When BeB$_2$S$_4$ (I-4, No. 82) is calculated with r2SCAN, the r2SCAN full-QHA average linear CTE at room temperature is 6.1 ×10⁻⁶ K⁻¹, the degree of cancellation of the positive thermal expansivity contribution by negative-γ phonon modes at room temperature (r2SCAN meta-GGA) is 0.00 %, the lowest principal thermal expansivity at room temperature from r²SCAN is 3.4 ×10⁻⁶ K⁻¹ and the largest principal thermal expansion coefficient at room temperature calculated with r2SCAN is 7.3 ×10⁻⁶ K⁻¹. When SrN$_2$ (strontium nitride) (I4/mmm, No. 139) is calculated with r2SCAN, the r2SCAN full-QHA average linear CTE at room temperature is 19.7 ×10⁻⁶ K⁻¹, the degree of cancellation of the positive thermal expansivity contribution by negative-γ phonon modes at room temperature (r2SCAN meta-GGA) is 0.00 % and the Young's modulus times the square of the r2SCAN mean linear thermal expansion coefficient at room temperature is 31.2 J/(m³ K²). We ran r2SCAN on GaVO$_4$ (gallium vanadium oxide) (P2/c, No. 13) and found that its r2SCAN full-QHA average linear CTE at room temperature is 19.5 ×10⁻⁶ K⁻¹ and its degree of cancellation of the positive thermal expansivity contribution by negative-γ phonon modes at room temperature (r2SCAN meta-GGA) is 6 %. We ran r2SCAN on NiCd (Fd-3m) and found that its r2SCAN full-QHA average linear CTE at room temperature is 17.6 ×10⁻⁶ K⁻¹ and its degree of cancellation of the positive thermal expansivity contribution by negative-γ phonon modes at room temperature (r2SCAN meta-GGA) is 0.00 %. When Nd2Cu3Zn3Ge3 (P-62m) is calculated with r2SCAN, the r2SCAN full-QHA average linear CTE at room temperature is 17.7 ×10⁻⁶ K⁻¹, the degree of cancellation of the positive thermal expansivity contribution by negative-γ phonon modes at room temperature (r2SCAN meta-GGA) is 0.00 % and the Young's modulus times the square of the r2SCAN mean linear thermal expansion coefficient at room temperature is 30.2 J/(m³ K²). We ran r2SCAN on MnCo2B4 (Immm) and found that its r2SCAN full-QHA average linear CTE at room temperature is 7.8 ×10⁻⁶ K⁻¹ and its degree of cancellation of the positive thermal expansivity contribution by negative-γ phonon modes at room temperature (r2SCAN meta-GGA) is 0.00 %. Experiment gives Y2Si2O7 (C2/m) a linear thermal expansion coefficient of 5.2 10⁻⁶/K (polycrystal, 295 to 1523 K, dilatometry up to 1250 °C). We ran r2SCAN on β-Y2Si2O7 (C2/m) and found that its r2SCAN full-QHA average linear CTE at room temperature is 1.7 ×10⁻⁶ K⁻¹ and its degree of cancellation of the positive thermal expansivity contribution by negative-γ phonon modes at room temperature (r2SCAN meta-GGA) is 46 %. We ran r2SCAN on intermetallic Li$_4$ZnGa$_2$ (R-3m, No. 166) and found that its r2SCAN full-QHA average linear CTE at room temperature is 36.1 ×10⁻⁶ K⁻¹, its degree of cancellation of the positive thermal expansivity contribution by negative-γ phonon modes at room temperature (r2SCAN meta-GGA) is 0.00 % and its Young's modulus times the square of the r2SCAN mean linear thermal expansion coefficient at room temperature is 80.7 J/(m³ K²).